Formula	Space group	System	measured	Method	Result
Zr2Ti2Hf3Si5	C2	-	-	SCAN	density of states within about 0.4 eV of the Fermi level 0.641 states/eV per atom
IrGe	Pnma	+1% biaxial strain in the (001) plane, other dimensions held	unstrained IrGe (Pnma): band gap 0 eV (a metal, no gap)	r²SCAN	theoretical band gap 0.00 eV
hexagonal ZrMn2	P6_3/mmc	on the lattice of TiMn2	-	GGA-PBEsol	mean distance to the nearest neighbour 2.454 Å; mean distance from the Zr site to its 16 nearest neighbours 2.779 Å
rock salt TiN	Fm-3m	-	bulk modulus 318 GPa (rock-salt)	RPBE+SOC	bulk modulus 262 GPa
pyrite-type RuS2	-	-	-	r²SCAN	mean electron effective mass 0.37 electron masses
monoclinic ordered Cd0.25Zn0.75Te	Cm	-2.25% biaxial strain in the (001) plane	-	revPBE	mean electron effective mass 0.10 electron masses
RbMg4YAs4	P2/m	-	-	MACE-MPA-0 (machine-learned potential)	formation energy -0.75 eV per atom
trigonal PbGa2H2	P-3m1	-	-	GGA-PBEsol	density of states within about 0.2 eV of the Fermi level 0.135 states/eV per atom; shear modulus (Hill average) 25.29 GPa; Young's modulus (Hill average) 65.52 GPa; elastic constant C11 107.1 GPa; elastic constant C12 54.34 GPa; elastic constant C13 31.25 GPa